Simulation summary

| Compound | Space group | System | expt. | Functional | Remark | Result |
|---|---|---|---|---|---|---|
| GaAl4Sb5 | Imm2, No. 44 | - | - | r²SCAN+rVV10 | - | BTE-calculated LTC along the a axis at 300 K using r2SCAN 41.83 W/(m·K); r2SCAN lattice thermal conductivity κL in the b direction at 300 K from the phonon Boltzmann equation 32.62 W/(m·K); lattice contribution to the c-axis thermal conductivity at 300 K from Boltzmann transport theory at the r2SCAN level 36.63 W/(m·K); κ-weighted median phonon MFP (r2SCAN, BTE, 300 K) 757.1 nm; lattice contribution to the thermal conductivity at 300 K (directional average, single isotope per element, r2SCAN + BTE) 37.75 W/(m·K); relative weight of four-phonon processes in the scattering of heat-conducting phonons at 300 K (r2SCAN Boltzmann transport) 16.5 % |
| Ga2Si2O7 | P21/c | - | - | HSE06 hybrid DFT | - | calculated band gap Eg 5.83 eV |
| Ra2CoO3 | Immm, No. 71 | - | - | r²SCAN+rVV10 | - | largest local moment 2.33 Bohr magnetons; saturation magnetization 0.00 T; magnetic energy difference ΔE = E_other − EFM (lowest-energy other order) -125 meV per magnetic atom |
| Zr3WN6 | Ia-3 | - | - | r2SCAN meta-GGA | - | magnetic moment 0.00 μ_B/atom |
| La2Au3In5 | Cmc21, No. 36 | - | - | isotropic Eliashberg theory in PBEsol | - | Tc (isotropic Migdal–Eliashberg) 0.4 K |
| cubic BaSnO3 | Pm-3m, No. 221 | - | - | perturbation theory (r²SCAN) | - | ion-clamped dielectric constant passed to AMSET 4.3 |
| Mn2ScO6 | P42/mnm, No. 136 | - | - | r2SCAN meta-GGA | - | V/N 10.1 Å3/atom |
| TiSn2O4 | P42/mbc | - | optical gap 1.5 eV (roughly, the onset of the photovoltage, at an unstated temperature, by surface photovoltage spectroscopy, on a powder) | HSE06 hybrid DFT | - | calculated direct band gap 2.09 eV; calculated density 5.38 g/cm^3; formation energy ΔEcp relative to the most competing phases 34 meV/atom |
| NdAgO2 | R-3m, No. 166 | - | - | r2SCAN meta-GGA | - | E_f -2.31 eV/atom |
| layered perovskite Sr2RuO4 | I4/mmm | - | - | r²SCAN+DMFT at 600 K | - | resistivity change with the assumed scattering rate scaled by 0.1 37 %; paramagnetic-state electron thermal conductivity at 600 K from dynamical mean-field theory 6.1 W/(m·K) |
| FeB4 | Pnnm | - | - | r2SCAN meta-GGA | - | E_f -0.09 eV/atom |
| MgRuO4 | P21/c | - | - | r2SCAN meta-GGA | - | E_f -1.58 eV/atom |
| YBeBi | Cmcm | start: r²SCAN | - | G0W0 from r²SCAN | - | inelastic lifetime τ of 2 eV electrons in the G0W0 approximation 5.4 fs; electron inelastic mean free path λ at 2 eV in the G0W0 approximation 2.5 nm; G0W0 quasiparticle lifetime of holes 2 eV below the Fermi level 2.7 fs; hole λ_inel (2 eV, G₀W₀) 1.35 nm; electron inelastic mean free path λ at 5 eV in the G0W0 approximation 0.7 nm |
| Mg4Te3Se | P-4m2, No. 115 | - | - | DD-RSH-CAM with spin-orbit coupling | - | calculated band gap Eg 3.48 eV |
| ZnIn2SnO6 | R3, No. 146 | - | - | HSE06 hybrid DFT | - | lattice thermal conductivity (LTC) along the highest-LTC direction, HSE06-BTE, 300 K 6.50 W/(m·K) |
| chalcopyrite-type CuPN2 | - | - | - | PBEsol, with the gap widened to HSE06's | - | ε∞ (scissor-corrected to the HSE06 gap) 5.6; static dielectric constant with the band gap corrected to the HSE06 value 10.3 |
| Y3S4 | R3m, No. 160 | - | - | r²SCAN, from the optical spectrum | - | intraband plasma frequency 2.69 eV |
| calcite-type AlBO3 | R-3c | - | - | r²SCAN+rVV10 | - | magnetic moment 0.00 μ_B/atom |
| LiCaAs | Pnma, No. 62 | - | - | r²SCAN+rVV10 | - | BTE-calculated LTC along the a axis at 300 K using r2SCAN 6.06 W/(m·K); r2SCAN lattice thermal conductivity κL in the b direction at 300 K from the phonon Boltzmann equation 6.70 W/(m·K); lattice contribution to the c-axis thermal conductivity at 300 K from Boltzmann transport theory at the r2SCAN level 4.38 W/(m·K); κ-weighted median phonon MFP (r2SCAN, BTE, 300 K) 25.9 nm; lattice contribution to the thermal conductivity at 300 K (directional average, single isotope per element, r2SCAN + BTE) 5.78 W/(m·K); relative weight of four-phonon processes in the scattering of heat-conducting phonons at 300 K (r2SCAN Boltzmann transport) 10.1 % |
| Zr10In3Bi3 | P-62m, No. 189 | - | - | r2SCAN meta-GGA | - | calculated band gap Eg 0.00 eV |
| Y2Ti2O5S2 | I4/mmm | - | - | r2SCAN meta-GGA | - | elastic shear modulus 67 GPa; Young modulus 175 GPa |
| Y5SbSe4 | Immm, No. 71 | - | - | r2SCAN meta-GGA | - | rms electron velocity at the Fermi level 7.21 10⁵ m/s; a-axis plasma energy ħω_p 5.01 eV; plasma frequency along the b axis 5.59 eV; plasma frequency ωp along c 4.37 eV |
| inverse spinel MgIn2O4 | P4122, No. 91 | temperature: 300 | - | r2SCAN meta-GGA | - | lattice contribution to the c-axis thermal conductivity at 300 K from Boltzmann transport theory at the r2SCAN level 15.31 W/(m·K) |
| TbNi2Si2 | I4/mmm | (103) surface, no spin | - | r2SCAN meta-GGA | - | surface energy γ 1.59 J/m² |
| Nd4NiMn3O12 | P-1 | - | - | r²SCAN+U | 4f moments left out | largest local moment 3.36 Bohr magnetons; saturation magnetization 0.65 T; magnetic energy difference ΔE = E_other − EFM (lowest-energy other order) 16 meV per magnetic atom |
| ScSbS3 | Pnma, No. 62 | temperature: 300 | - | Boltzmann equation in r²SCAN+rVV10 | - | average lattice thermal conductivity at 300 K (r2SCAN+rVV10) 2.63 W/(m·K); lowest directional κL at 300 K (r2SCAN, phonon BTE) 1.12 W/(m·K); ratio of κL in the most conductive direction to that in the least conductive at 300 K (Boltzmann transport, r²SCAN) 4.72; average phonon linewidth-to-frequency ratio at 300 K from the Boltzmann transport equation with r2SCAN 2.25 %; relative coherence contribution to the lattice thermal conductivity at 300 K (BTE, r2SCAN) 7.85 % |
| Hf2TiN2 | C2/m, No. 12 | - | - | r²SCAN with the coupling to phonons | - | Sommerfeld constant γ from r2SCAN 6.43 mJ/(mol K²) |
| Ruddlesden-Popper Sr3Hf2O7 | Cmc21, No. 36 | - | - | DD-r²SCANH with spin-orbit coupling | - | calculated band gap Eg 6.98 eV |
| Nb3SbTe3 | P63/m | - | - | r²SCAN+rVV10 | - | E_f -0.50 eV/atom |
| Dy2MgTiO6 | P21/c, No. 14 | (11-3) surface | - | GGA-PBEsol | - | surface energy γ 1.35 J/m² |
| Fe8Ni | I4/mmm | - | - | r2SCAN meta-GGA | - | elastic shear modulus 82 GPa; Young modulus 213 GPa |
| SrTi6O13 | P-1, No. 2 | - | - | r²SCANh | without LO-TO splitting | highest optical phonon frequency at Γ 869 1/cm |